Computed values

We ran DFT-HSE06 on InAlGa₄N₆ in R3 and found that its volume per atom is 11.8 Å3/atom. When Al₄PtNiCo₁₀ in Imm2 (-4.5% [100] uniaxial strain, lateral dimensions fixed) is calculated with DFT-PBEsol, the nearest-neighbor distance averaged over all atoms is 2.373 angstrom, the min. Ni–1NN distance is 2.396 angstrom and the longest Ni–neighbour distance in the first coordination sphere is 2.522 angstrom. When ferroelectric NbLiO₃ (+4.5% shear deformation between [0001] and [112̄0]) is calculated with DFT-PBEsol, the strain energy per atom is 4.065 meV per atom and the σ_shear is 2.810 GPa. We ran PBEsol+DMFT on CaTi2In4 in I4/mmm and found that its theoretical band gap E_g is 0.00 eV. We ran DFT (LDA) on Si in C2/m (remark: doubtful: the gap is so narrow that the bands may be crossed or inverted) and found that its theoretical min. direct gap is 0.430 eV. When Si (diamond, Fd-3m) is measured, the smallest direct gap is 3.45 eV (single crystal, onset of direct transitions). We ran r²SCAN+D3(BJ) on VRbOCl₄ in C2 (fixed RbVOBr₄ cell) and found that its theoretical min. direct gap is 1.633 eV. When GaAg₅Mn₂ in Pbam is calculated with r²SCAN+rVV10 (remark: not the ground state), the density of states N(E) averaged over approximately E_F ± 0.4 eV is 0.390 states/eV per atom, the spin polarization near E_F is -31.26 % and the largest local magnetic moment (spin contribution) is 4.290 μB. We ran DFT (LDA) on C₃Br₃N₃ in C2/c (remark: doubtful: it includes the strain energy of another functional's geometry) and found that its ΔH_f is -0.05 eV per atom. Experiment gives CNBr (Pmmn) a formation enthalpy of 33.58 kcal/mol (298 K). We ran PET-OMat-S (machine-learned potential) on NiFe₇ in Pmmm and found that its bulk modulus B_0 is 141 GPa. We ran PET-OMAD-S (machine-learned potential) on HfZr5GaSb2 in Amm2 (-2% biaxial strain in the (001) plane) and found that its volume per atom is 20.8 Å3/atom. When La2O3 in Pnma (+1% biaxial strain in the (100) plane) is calculated with PET-OMat-S+D3(BJ) (machine-learned potential), the strain energy per atom is 1.740 meV per atom and the average in-plane stress (σ_xx + σ_yy)/2 (tensile > 0) is 1.795 GPa. We ran DFT-PBEsol on PbMg₄P₂As₂ in P4/mmm (remark: doubtful: the average over energy may be far from the value at the Fermi level itself, and can even change the other way) and found that its density of states N(E) averaged over approximately E_F ± 0.2 eV is 0.603 states/eV per atom. We ran r²SCAN+SOC on Sr2LiAgIn4Si2 in Amm2 and found that its volume per atom is 24.1 Å3/atom. We ran DFT-PBEsol on Al7Sb5As2 in R3m and found that its reciprocal of the direction-averaged inverse hole effective mass is 0.215 mₑ. We ran MACE-MPA-0 (machine-learned potential) on Ta₂NiGe₂ in C2/m and found that its ΔH_f is -0.30 eV per atom. When Au4Cu3Li in I4/mmm is calculated with DFT-r2SCAN, the min. optical phonon freq. at Γ (imag. as negative) is 66.64 cm⁻¹. When UAsTe in P4/nmm ((001) in-plane biaxial strain of +4.5%) is calculated with HISS, the theoretical band gap E_g is 0.00 eV. When unstrained UAsTe (UGeTe type, I4/mmm) is measured, the band gap is 0 eV (metallic, no gap). We ran DFT-r2SCAN on Y3PdNiCuSi3 in P-6 (-1.2% biaxial strain in the (0001) plane) and found that its cell parameter a is 6.854 angstrom, its length of lattice vector c is 3.858 angstrom, its density is 6.134 g/cm³, its nearest-neighbor distance averaged over all atoms is 2.639 angstrom, its min. Pd–1NN distance is 2.714 angstrom and its longest Pd–neighbour distance in the first coordination sphere is 2.846 angstrom. When NbScSr₂O₆ in Fm3̄m is calculated with SCAN+rVV10, the m_e* is 0.61 mₑ. When Cu₂SrBaSe₂F₂ in P4mm is calculated with DFT-PBEsol, the absorption edge at α = 10 μm⁻¹ is 2.500 eV, the reflectance at 589 nm is 24.58 %, the real refractive index (589 nm) is 2.940, the extinction coefficient at 589 nm is 0.260, the real refractive index (193 nm) is 2.310 and the extinction coefficient at 193 nm is 2.147. When Ni₂MnCo₃Fe₂ in Cmmm is calculated with HISS (remark: not the ground state), the net magnetic moment μ is 2.00 Bohr magnetons per atom. When PuGe₂ in C2/c (+2.25% [001] uniaxial strain) is calculated with DFT-PBEsol (remark: doubtful: the cells may differ in a second way, such as a distortion that only some of them made, so their differences needn't come from the stated change), the volume per atom is 20.6 Å3/atom. Measurements on unstrained PuGe2 (I41/amd) find a volume of 19.36 Å³/atom (diffraction). When PdNiY₂As₂ in Pmc2₁ (+0.8% [010] uniaxial strain) is calculated with PBEsol+DMFT, the theoretical band gap E_g is 0.00 eV. When TlBa₂PCl₂ in P6̄m2 (-1.5% [11̄00] uniaxial strain) is calculated with DFT-r2SCAN, the strain energy per atom is 0.843 meV per atom and the stress along the uniaxial loading direction (positive for tension) is -0.452 GPa. We ran GFN1-xTB (tight binding) on NbWMoS6 in P3m1 (remark: doubtful: it relaxed to a cell whose proportions differ from the given one's by over 8%; without LO-TO splitting) and found that its highest phonon wavenumber at q = 0 (without LO–TO splitting) is 438 cm⁻¹. When Cd₃PbS₃Se in R3m (at a pressure of 6 GPa) is calculated with DFT-HSE06, the theoretical band gap E_g is 1.92 eV. We ran vdW-DF-cx on PbGe₂Cl₆ in C2/m and found that its m_e* is 0.51 mₑ. We ran WC on cubic Al₃Ti ((001) in-plane biaxial strain of -1.5%) and found that its reflectance at 589 nm is 51.90 %, its real refractive index (589 nm) is 3.278, its extinction coefficient at 589 nm is 2.993, its real refractive index (193 nm) is 0.795 and its extinction coefficient at 193 nm is 3.204. When GeH₃Cl in Cmc2₁ (at a pressure of 1 GPa) is calculated with HSE06+BSE, the lowest direct exciton binding energy is 1.192 eV, the energy of the lowest optically active exciton is 4.987 eV and the 589 nm refractive index with excitonic contributions included is 1.919. When L12 SnPt₃ in Pm3̄m (+2% [111] uniaxial strain) is calculated with DFT-HSE06, the volume per atom is 16.3 Å3/atom. Measurements on unstrained SnPt3 (Pm-3m) find a volume of 16.00 Å³/atom (diffraction). When MnGeSe₄ in C2/m (spin-polarized, FM) is calculated with DFT (LDA), the density of states N(E) averaged over approximately E_F ± 0.4 eV is 0.510 states/eV per atom, the spin polarization near E_F is -11.94 % and the largest local magnetic moment (spin contribution) is 2.636 μB. When InPd₂Hf in P4/mmm is calculated with PET-OMat-S (machine-learned potential), the Voigt–Reuss–Hill shear modulus is 28.29 GPa, the Young's modulus E in the Hill approximation is 79.21 GPa, the second-order elastic constant C11 is 207.7 GPa, the second-order elastic constant C12 is 79.61 GPa, the second-order elastic constant C13 is 101.7 GPa and the second-order elastic constant C33 is 209.2 GPa.